H6Cu3ZnO6Cl2 in P-3m1, neutral missing O atom, calculated in a cell of 36 atoms | GGA-PBEsol | total magnetic moment per cell: 4 μB | highest spin magnetic moment among all atomic sites: 0.633 μB
SbTeBr in C2/m, P at the Te position, 1 of 12 replaced | HSE06+D3(BJ) | calculated largest eigenvalue gap in the neighborhood of the Fermi level: 1.117 eV | calculated E_gap (HOMO-LUMO): 0.000 eV
CsCdTlCl6 in P312 | GGA-PBEsol | lowest optical phonon frequency at Γ (imaginary shown as negative): 41.21 1/cm
Ti5V3O16 in P1 | BEEF-vdW (remark: doubtful: it includes the strain energy of another functional's geometry) | formation energy: -2.78 eV per atom
PtS2, Fe at the Pt position in a sheet, with 8.33% iron | HSE | total magnetic moment per cell: 2 μB | highest spin magnetic moment among all atomic sites: 2.443 μB
MgZnBi, free-standing 2D crystal | TASK | E_vac − E_F: 3.72 eV
Ca4Bi4O8IBrCl2 in Cm | MACE-MPA-0 (machine-learned potential) | formation energy: -2.10 eV per atom
Ca2Mg2Cu, (11-20)-oriented film, roughly 8 angstroms thick, using the ordered phase's crystallographic axes, outermost calcium atoms replaced by strontium | GGA-PBEsol | E_vac − E_F: 3.10 eV
LuPb2 in I4/mmm, (101)-oriented surface, thickness t = 10.9 Å | r²SCAN (remark: doubtful) | electronic density of states near the Fermi level (within about 0.2 eV): 0.738 states/eV per atom
TaW3S7Te in P1, Cl at the S position (site 3 of 7), 1 of 14 replaced | LDA | electronic density of states near the Fermi level (within about 0.4 eV): 0.207 states/eV per atom
wurtzite CdS, Cu at the Cd position, 1 of 18 replaced | PBEsol+SOC (remark: doubtful) | total magnetic moment per cell: 0.311 μB | highest spin magnetic moment among all atomic sites: 0.110 μB | magnitude of the largest atomic orbital magnetic moment: 0.025 μB
FePd6In in P4/mmm, Ni at the Fe position, 1 of 4 replaced | r²SCAN | electronic density of states near the Fermi level (within about 0.4 eV): 0.732 states/eV per atom | degree of spin polarisation around E_F: -22.89 % | total magnetic moment per cell: 15.69 μB | highest spin magnetic moment among all atomic sites: 3.595 μB
HfGeO4 in I4_1/amd | GGA-PBEsol | CBM effective mass: 0.44 m_e
Sc5Ti3N8 in R-3m, neutral missing N atom (next to 3 Sc and 3 Ti), calculated in a cell of 32 atoms | r²SCAN | mean outward relaxation of the nearest neighbours around the defect: 0.070 Å | largest atomic shift in the host crystal: 0.091 Å
Co3Ag2PdSb6 in R-3 | HSE | V/N: 19.3 Å³ per atom
ZrW2O8 in C2/m | GGA-PBEsol | CBM effective mass: 0.79 m_e
CoGa3 in P42/mnm, (100) surface, 6.2 Å film | MS2 | E_vac − E_F: 4.35 eV
AgSn2 in I4/mmm, neutral antisite Sn on the Ag sublattice, supercell of 27 atoms, under silver-rich conditions | r²SCAN | defect formation energy: 0.15 eV
VS2H in R3m | optB88-vdW | V/N: 13.5 Å³ per atom
wurtzite BeO | DD-r2SCANH | calculated largest eigenvalue gap in the neighborhood of the Fermi level: 11.75 eV | calculated E_gap (HOMO-LUMO): 11.75 eV; vs measured: band gap = 10.6 eV (wurtzite)
NbCuIn2 in P4/mmm, Mo at the Nb position, 1 of 8 replaced | r²SCAN | electronic density of states near the Fermi level (within about 0.4 eV): 0.328 states/eV per atom
CuMoO4-III, (010)-oriented surface, thickness t = 14.5 Å | PET-OMat-S (machine-learned potential) (remark: not the ground state) | surface energy: 0.68 J/m²
NbCoP in Pnma, (100) surface, 12.1 Å film | HSEsol | E_vac − E_F: 4.79 eV
Ge2Si7C in R3m | SCAN+rVV10 | electronic density of states near the Fermi level (within about 0.2 eV): 0.044 states/eV per atom
Cd2SnPbP4 in I-4 | GGA-PBEsol | formation energy: 0.02 eV per atom
Ba2CaMgPt4Ga4 in C2/m | MACE-MPA-0 (machine-learned potential) | isotropic shear modulus μ (Hill approximation): 24.28 GPa | Hill-averaged Young's modulus: 64.43 GPa | max. Γ phonon freq. (computed cell): 232.5 1/cm | formation energy referenced to the P-3m1 phases of BaCaPt2Ga2 and BaMgPt2Ga2: 14.28 meV atom⁻¹ | isotropic Poisson ratio (VRH): 0.327 | longitudinal wave velocity of the polycrystalline aggregate: 3.338 km s⁻¹
Mg3Pt2Au in P4/mmm | HSE12s | electronic density of states near the Fermi level (within about 0.4 eV): 0.212 states/eV per atom
YNiAl2 in Cmmm | HSE (remark: doubtful: it includes the strain energy of another functional's geometry) | formation energy: -0.65 eV per atom
BiMnO3 in Pnma, (100)-oriented surface, thickness t = 11.2 Å | HISS (remark: doubtful: this k-mesh is coarse for a metal) | conduction band minimum below the vacuum level: 4.19 eV
Li3NbO4 in Pmn2_1 | GGA-PBEsol | B_0: 58 GPa
Ti2NbAl9 in I4/mmm, neutral antisite Al on the Nb sublattice, calculated in a cell of 48 atoms | optB88-vdW | electronic density of states near the Fermi level (within about 0.4 eV): 0.337 states/eV per atom
GaAl3B4N8 in Cm, C at the N position (site 3 of 8), 1 of 16 replaced | r²SCAN | substitutional energy: 4.65 eV